DFT results

According to PET-OMAD-S (machine-learned potential), HfZr3Mo2Si4 (Amm2) (+1% biaxial strain in the (001) plane) has an E_strained − E_unstrained of 3.011 meV atom⁻¹ and an average in-plane stress (σxx + σyy)/2 (tensile > 0) of 2.866 GPa.
At the r²SCAN level, O1 Si1 Sr3 (Pnma) (+1.5% [100]/[010] shear strain) shows an E_strained − E_unstrained of 0.700 meV atom⁻¹ and a τ of 0.573 GPa.
According to r²SCAN, C2 Ga1 Ge1 Mo4 (P-6m2) ([0001] axis strained uniaxially by -4.5%) has an average volume per atom of 13.2 A^3/atom.
According to PBEsol, NiPt7Sn (Imm2) has a magnetic moment per atom of 0.05 Bohr magnetons per atom.
According to r²SCAN, Fe2 Pd8 Ru1 (C2/m) has a density ρ of 11.00 g/cm³, an average nearest-neighbor distance of 2.638 Å, a unit-cell edge length a of 13.81 Å, a unit-cell parameter b of 3.937 Å, a unit cell dimension c of 6.194 Å and an angle between the a and c axes of the conventional cell of 107.3 °.
According to PBEsol, NbLi7 (Fm-3m) (remark: without LO-TO splitting) has a maximum zone-center phonon frequency (no LO-TO splitting) of 375 cm-1.
According to DD-r²SCANH, B2 O7 Pb2 Si1 (P-421m) (fixed Ca2B2SiO7 cell) has a computed bandgap energy of 5.32 eV.
At the r²SCAN level, Cr1 Pt7 (I4/mmm) ([001] axis strained uniaxially by +3%) shows a mean transverse strain ε_trans of -1.032 %.
At the OFR2 level, Fe1 Mn2 O6 Ti1 (R3) (remark: doubtful: it includes the strain energy of another functional's geometry) shows a formation energy from the elements of -2.09 eV/atom.
At the HSE06 level, Sb2 Sc4 Se1 Sn1 (I-42m) shows a computed bandgap energy of 1.12 eV.
According to SevenNet-l3i5 (machine-learned potential), S1 Sb1 Sc2 (R-3m) has a stiffness matrix element C44 of 42.28 GPa, a Hill-averaged Poisson ratio of 0.333, a speed of sound (longitudinal, polycrystalline) of 5.338 km s⁻¹, a transverse elastic wave velocity in the polycrystal of 2.672 km s⁻¹ and a θD from the mean sound velocity of 320.9 K.
According to PBEsol, Ni1 Pt3 Te4 (Fmmm) (+2% biaxial strain parallel to (001)) has an average volume per atom of 25.9 A^3/atom.
According to MGGAC, Al1 As3 Ga3 P1 (Pmm2) ([100] axis strained uniaxially by -1.5%) has a computed bandgap energy of 1.87 eV.
At the HSE06 level, Ga1 Ge2 Ru3 (P6/mmm) (P6/mmm ordering, 30% unlike pairs) shows a density of states N(E) averaged over approximately EF ± 0.4 eV of 0.681 states/eV per atom.
According to PET-OMat-S (machine-learned potential), TlYbSe2 (P63/mmc) has a lowest ω_opt(Γ) (< 0 if imaginary) of 28.60 cm-1.
At the PBEsol+D3(BJ) level, Cd1 In4 Se7 (C2/c) (remark: doubtful: the gap is so narrow that the bands may be crossed or inverted) shows a computed minimum direct energy gap of 0.144 eV.
According to r²SCAN, Fe9 Hf2 Sc1 (R-3m) has a magnetic moment per atom of 1.52 Bohr magnetons per atom.
According to r²SCAN+D3(BJ), C4H6 (C2/m) (-2.25% biaxial strain parallel to (001)) has a density ρ of 1.058 g/cm³, an average nearest-neighbor distance of 1.115 Å, a shortest bond length from H to its first coordination sphere of 1.092 Å and a d_max from H to its first coordination shell of 1.093 Å.
At the vdW-DF2 level, C1 Cd1 O3 (R-3c) (fixed ZnCO3 cell) shows a directional harmonic mean hole mass ⟨1/mh*⟩⁻¹ of 1.540 mₑ.
At the rVV10 level, C28H14Cl2N4 (P-1) ((001) in-plane biaxial strain of +2.25%, no out-of-plane cell relaxation) shows a lowest ω_opt(Γ) (< 0 if imaginary) of 45.67 cm-1.
According to r²SCAN, Li2 S1 (P63/mmc) has an average volume per atom of 15.8 A^3/atom. As measured, Li2 S1 (Fm-3m) has a volume of 15.62 Å³/atom (diffraction).
According to PET-OMat-S (machine-learned potential), Fe5 Nb4 Zr1 (P4/mmm) (external pressure of 6 GPa) has an average volume per atom of 14.3 A^3/atom.
At the WC level, Hg3 Mg1 Se4 (C2/m) (remark: doubtful: the gap is so narrow that the bands may be inverted) shows a CBM effective mass of 0.40 mₑ.
According to SevenNet-l3i5 (machine-learned potential), Cr4TiSe8 (P-3m1) has a formation energy from the elements of -0.67 eV/atom.